With hybrid DFT (HSE06), we obtain for Ce2SbON (I-4m2) a calculated VBM–CBM gap of 0.30 eV.
With DFT-PBE, we obtain for Lu2BN (Cmcm) a calculated VBM–CBM gap of 0.00 eV.
Calculations on RaCaRh2H6 (Fm-3m) with DFT (r2SCAN) yield a calculated VBM–CBM gap of 0.00 eV.
With hybrid DFT (HSE06), we obtain for K2AgIn3Se6 (C2/c) a calculated VBM–CBM gap of 2.10 eV.
With r2SCAN+rVV10, we obtain for NiMn4S5 (I4/m) a calculated VBM–CBM gap of 0.95 eV.
Calculations on Ge4As2Te7 (R-3m) with hybrid DFT (HSE06) yield a calculated VBM–CBM gap of 0.32 eV.
Calculations on Nb9Pd (R-3m) with rev-vdW-DF2 yield a calculated VBM–CBM gap of 0.00 eV.
With DFT (r2SCAN), we obtain for CaPdSi (P213) a calculated VBM–CBM gap of 0.00 eV.
Calculations on BiAlO3 (P4mm) with hybrid DFT (HSE06) yield a calculated VBM–CBM gap of 2.96 eV.
With DFT (r2SCAN), we obtain for Sn3Te2I2 (R-3m) a calculated VBM–CBM gap of 0.79 eV.
With hybrid DFT (HSE06), we obtain for RbBiS2 (R-3m) a calculated VBM–CBM gap of 2.05 eV. Measurements on it find a band gap of 1.36 eV (300 K, thermal gap).
With DFT (r2SCAN), we obtain for LiBaIrH6 (F-43m) a calculated VBM–CBM gap of 3.61 eV.
Calculations on Hg2ZnI2Br4 (C222) with r2SCAN+rVV10 yield a calculated VBM–CBM gap of 1.96 eV.
With hybrid DFT (HSE06), we obtain for SnPSeS2 (Pc) a calculated VBM–CBM gap of 2.26 eV.
With DD-r2SCANH with spin-orbit coupling, we obtain for Hg(SCN)2 (C2/m) a calculated VBM–CBM gap of 4.59 eV.
Calculations on LaMg2Zn2 (I4/mmm) with DFT-PBEsol yield a calculated VBM–CBM gap of 0.00 eV.